DFT results

At the r2SCAN level, Cs2Rb3LiF6 [C2] (remark: without LO-TO splitting) shows an ω_max(Γ) of 421 cm^-1. According to LDA, TlGeI3 [R-3, rhombohedral] (on the lattice of TlSnI3) has a theoretical energy band gap of 2.09 eV. According to HSE12, Na2PbCdCl6 (sodium lead cadmium chloride) [R3, rhombohedral] (+1.5% uniaxial strain along [1-100], other dimensions held) has a theoretical smallest direct gap of 5.132 eV. According to PBEsol, CaKI2Br [P1, triclinic] (+1% biaxial strain in the (001) plane) (remark: without LO-TO splitting) has an ω_max(Γ) of 198 cm^-1. According to r2SCAN+D3(BJ)-ATM, Ba3CaSe4 (barium calcium selenide) [P4/mmm, tetragonal] has a lowest q = 0 optical phonon frequency ν_opt (minus sign if imaginary) of 39.85 cm^-1, an orientationally averaged electronic relative permittivity εr,∞ of 4.880, a directionally averaged long-wavelength refractive index of 2.209 and a birefringence (ne − no) of 0.002. At the PBEsol level, NaBeAs [P4/nmm] shows an orientationally averaged electronic relative permittivity εr,∞ of 8.415 and a directionally averaged long-wavelength refractive index of 2.901. According to PBEsol, the Ti-Nb-Mo-Ir compound TiNbMoIr [F-43m, cubic] (remark: without LO-TO splitting) has an ω_max(Γ) of 250 cm^-1. At the PET-OMat-S+D3(BJ) (machine-learned potential) level, RbK5P2 [P3m1] (+0.75% biaxial strain in the (0001) plane) shows an E(ε) − E(0) of 0.470 meV/atom and a mean in-plane stress σ∥ (positive = tensile) of 0.282 GPa. According to HSE06, Au2PdInSb [P3m1] (remark: without LO-TO splitting) has an ω_max(Γ) of 143 cm^-1. At the PET-OMat-S+D3(BJ) (machine-learned potential) level, InGaS2 (indium gallium sulfide) [C2/c, monoclinic] shows a bulk modulus B0 of 24 GPa. When Al2O3 (corundum, R-3c) is measured, the highest zone-centre phonon is 751 cm⁻¹ (ceramic, Raman backscattering). According to SevenNet-l3i5 (machine-learned potential), bixbyite Al2O3 [Ia-3, cubic] (remark: without LO-TO splitting) has an ω_max(Γ) of 778 cm^-1. At the HISS level, Ga4SiO8 [C2/m, monoclinic] (+4.5% biaxial strain in the (001) plane) shows a theoretical energy band gap of 5.03 eV.